Computed values

Compound, Space group, System, Functional, Remark, Result, lab value
Si₂ON₂, Cmc2₁, substitutional F impurity at the N site, "the study of a defect (r2SCAN, against HSE06's band edges)", -, ΔH_f of the defect at E_F = E_VBM + E_g/2 in its most favorable growth limit 3.83 eV, -
MgTlAs, P4/nmm, -, optB86b-vdW, with spin-orbit coupling, signed distance to the hull of all other phases (positive above) 55 meV atom⁻¹, -
rhombohedral As₂Te₃, -, spin-unpolarized, r²SCAN, -, mean atomic volume 29.5 Å3/atom, As2Te3 (C2/m): volume = 28.47 Å³/atom (diffraction)
CuCdVO₄, Cmcm, -, HSE06, -, "computed smallest direct band-gap energy E_g,dir 2.43 eV; computed band gap in the presence of spin-orbit coupling 2.33 eV", -
CeRhGa, Pnma, -, r²SCAN, -, enthalpy of formation -0.87 eV/atom, -
(1 0 3)-oriented BaRh₂P₂ surface, I4/mmm, -, RPBE, -, DFT-RPBE CO adsorption energy -1.11 eV, -
Sm₂O₂Te, I4/mmm, -, r²SCAN, -, bulk elastic modulus 82 GPa, -
CuIn₂AsTe₂, I4̄m2, -, "the study of doping limits (r2SCAN+rVV10, against HSE06's band edges)", -, n-type Fermi-level pinning position below the conduction band edge -0.13 eV; p-type dopability limit above the valence band edge -0.06 eV, -
Ni₉GaB₈, Cmcm, P interstitial defect, r²SCAN, -, net cell magnetic moment change ΔM for one added P atom 0.00 Bohr magnetons, -
ordered CuIn₀.₅Ga₀.₅Se₂, I4̄2m, -, r²SCAN, -, mean atomic volume 23.1 Å3/atom, -
RbNbSBr₄, P4/n, -, r²SCAN, -, G 5 GPa; Young's modulus 13 GPa, -
Ag2CdGeSeS3, Cm, -, HSE06, -, enthalpy of formation -0.43 eV/atom, -
LaGaTeO6, P-31c, -, r²SCAN, -, magnetic moment 0.00 μ_B/atom, -
Mg₈Sc₁₅RhO₃₂, R3̄m, -, r2SCAN0, -, computed band gap 5.59 eV, -
(1 0 0)-oriented rock-salt SnTe surface, Fm3̄m, -, r2SCAN+rVV10, -, E_surf 0.35 J m⁻², -
Hf₃GeN, Pm, spin-unpolarized, r²SCAN, -, mean atomic volume 16.3 Å3/atom, -
NiSn₃, P6₃/m, -, r2SCAN+rVV10, -, bulk elastic modulus 70 GPa, -
Zr₂TiC₃, P3̄m1, -, PBEsol, -, G 171 GPa; Young's modulus 415 GPa, -
(0 0 1)-oriented Ba₂HfO₄ surface, I4/mmm, -, the study of adsorption in HSE06 (starting from r2SCAN's structures), -, HSE06 adsorption energy of F 0.85 eV, -
wolframite-type InTaO₄, -, -, "r2SCAN, harmonic", -, lowest zone-centre optical mode frequency calculated with r2SCAN (negative if imaginary) 108 cm⁻¹; highest optical phonon frequency at the Gamma point calculated with r2SCAN without LO/TO splitting 820 cm⁻¹; DFT (r2SCAN) frequency of the lowest-lying period-doubling lattice mode (imaginary taken as negative) 64 cm⁻¹; most negative vibrational frequency with the r2SCAN meta-GGA (0 if all frequencies are real) 0 cm⁻¹; r²SCAN maximum phonon frequency ω_max 823 cm⁻¹; r²SCAN mean phonon frequency 366 cm⁻¹, "highest zone-centre phonon = 829 cm⁻¹ (powder, Raman scattering)"
Lu₂O₂(O₂), C2/m, -, HSE06, -, "computed smallest direct band-gap energy E_g,dir 5.96 eV", -
Ca₈Ge₇MoO₂₄, P1̄, -, r2SCANh, -, mean atomic volume 10.5 Å3/atom, -
CdGeN₂, Pna2₁, -, DD-RSH-CAM with spin-orbit coupling, -, computed band gap 2.53 eV, -
ZrCuSi, Pnma, "(001) surface, sites: 1", "RPA, on RPBE's structures", -, H adsorption energy (RPA) -0.97 eV, -
Ca₂Zr₇O₁₆, R3̄, -, HSE06, -, "computed smallest direct band-gap energy E_g,dir 5.62 eV", -
Y₂Co₅B₄, Fmmm, -, r²SCAN, -, bulk elastic modulus 192 GPa, -
BaCu₂GeS₄, P3₁21, -, HSE06, -, "computed smallest direct band-gap energy E_g,dir 2.37 eV; computed band gap in the presence of spin-orbit coupling 2.36 eV", "band gap = 2.49 eV (UV-vis diffuse reflectance), band gap = 2.47 eV (powder)"
CdS, P6₃mc, -, "r2SCAN+rVV10, averaged at 300 K", -, average effective mass of holes 1.24 m0, CdS (phase not stated): hole mass = 0.8 m_e (weighted average)
VPd6Au, Fm-3m, -, r²SCAN, -, magnetic moment 0.22 μ_B/atom, -
Ag₂CdSiSeS₃, Cm, -, r²SCAN, -, mass density 4.79 g/cm3; signed distance to the hull of all other phases (positive above) 25 meV atom⁻¹; E_coh 3.39 eV/atom, -
Sr₄CoIr₃O₁₂, P1̄, -, r²SCAN, -, mean atomic volume 12.2 Å3/atom, -
Li₂CuCoO₄, Imma, -, r²SCAN, -, mean atomic volume 8.2 Å3/atom, -